## hexagonal close-packed palladium
rSCAN results
remark: doubtful
mean magnitude of the group velocity on the Fermi surface: 2.563 10⁵ m/s

## In2Ga3AlAs6 in Cm
mBJ results
calculated bandgap energy: 1.18 eV

## hexagonal lanthanum oxysulfide in P-3m1
DFT-PBEsol results
remark: without LO-TO splitting
highest Γ-point phonon frequency: 404 cm⁻¹

## MnFe4Pd2Ni3 in P4mm
PET-OMat-S (machine-learned potential) results
average volume per atom: 12.3 Å^3/atom

## SrMnSbF in P4/nmm, biaxially strained by +0.75% in the (001) plane
DFT-r2SCAN results
out-of-plane strain ε⊥ for the (001) orientation: -0.839 %

## GeSn3C4 in R3m, at 15 GPa
DFT-PBEsol results
density of states N(E) averaged over approximately EF ± 0.2 eV: 0.181 states/eV per atom

## PbTe in P63/mmc
BLYP results
average volume per atom: 47.1 Å^3/atom
experimental value: PbTe (Fm-3m): volume 33.61 Å³/atom (298 K, diffraction)

## SnSi3Ge4 in Amm2
DFT-PBEsol results
remark: doubtful: the gap is so narrow that the bands may be crossed or inverted
calculated smallest valence-to-conduction band gap at the same k-point: 0.084 eV